Computed values

- α-PbO2-type O2Sn in #60: DFT-PBEsol calculated band gap 1.3 eV [experiment: O2Sn (Pbcn): band gap 3.74 eV (film, optical transmission)]
- half-Heusler TiNiGe in F-43m: DFT-PBEsol lowest optical phonon at the zone centre (negative if imaginary) 247.6 cm⁻¹, mean electronic relative permittivity 21.68, long-wavelength refractive index (mean over directions) 4.657, birefringence (extraordinary less ordinary index) 0.000
- TaCrN2 in Imm2: MACE-MPA-0 (machine-learned potential) volume 10 Å³ per atom
- alpha-O7P2Sn2: HSE06@PBE calculated band gap 4.2 eV
- In2PI in R3m, at 0.5 GPa: PBE+D3 hole mass (harmonic mean over directions) 0.424 m_e
- Fe6GePt in #123, -2.4% axial strain in the [001] direction: DFT-PBE lattice constant a 3.805 Å, lattice constant c 6.866 Å, density 10.07 g/cm³, mean distance to the nearest neighbour 2.543 Å, shortest distance from Fe to its first shell of neighbours 2.524 Å, longest distance from Fe to its first shell of neighbours 2.691 Å
- Hg7SSeTe5 in #8, biaxially strained by -0.75% in the (001) plane: Stillinger-Weber (force field) volume 31 Å³ per atom
- Mo2S3Te in #156: DFT-PBE (remark: doubtful: it includes the strain energy of another functional's geometry) formation energy -0.7 eV per atom